Pb₄SnSe₅ in I4/mmm was studied in PBEsol, where its volume per atom equals 28 Å³ per atom. MoRe₆Co in P6̄m2 was studied in PBEsol, where its cell length a equals 5.448 Å, its c equals 4.401 Å, its mass per unit volume equals 18.67 g cm⁻³ and its mean nearest-neighbor separation equals 2.678 Å. Within SevenNet-0 (machine-learned potential), ordered Sc₀.₅Al₀.₅N in P4/mmm (P = 6 GPa) is found to have a Hill-averaged shear modulus G_H of 148.3 GPa, a Young's modulus E in the Hill approximation of 376.5 GPa, an elastic tensor component C11 of 492.0 GPa, an elastic tensor component C12 of 188.1 GPa, an elastic tensor component C13 of 157.2 GPa and an elastic tensor component C33 of 462.3 GPa. Within PET-OMat-S (machine-learned potential), TaMoN₂ in P3̄m1 is found to have a volume per atom of 10 Å³ per atom. Within Stillinger-Weber (force field), Cd₂ZnSe₃ in I4̄m2 (+2% (001) biaxial strain) is found to have a volume per atom of 26 Å³ per atom. Within PET-OMat-S (machine-learned potential), HfSiO₄ in F4̄3m (uniaxially strained by -3.6% along [111]) is found to have a volume per atom of 23 Å³ per atom. As measured, unstrained HfSiO4 (I41/amd) has a volume of 10.73 Å³/atom (diffraction). Within PBE, Ba₂HfReO₆ in P4/mmm (shear strain of +1.12% between the [110] and [001] directions) is found to have an average DOS within approximately ±0.2 eV of the Fermi level of 0.269 states/eV per atom, an E_strain of 0.369 meV per atom and a shear stress component of 0.902 GPa. Within PBEsol, Ga₂AlAsSb₂ in P3m1 (+1% (0001) biaxial strain) (remark: without LO-TO splitting) is found to have an ω_max(Γ) of 349 cm-1. Within WC, YAl3N4 in Pm-3m is found to have an effective mass of electrons of 0.33 m0. SiO₂ in Fddd (+1% [100] uniaxial strain, lateral dimensions fixed) was studied in PBE, where its calculated band-gap energy equals 5.5 eV. In experiments on unstrained SiO2 (phase not stated), the band gap is 9.0 eV (indirect). Within MACE-MPA-0 (machine-learned potential), CuAlCr₂Se₆ in R3 is found to have a bulk modulus of 38 GPa. Within rigid-ion Morse (force field), protoenstatite (MgSiO₃) (+1.2% (001) biaxial strain) is found to have a volume per atom of 11 Å³ per atom. In experiments on unstrained MgSiO3 (Pbcn), the volume is 11.19 Å³/atom (diffraction).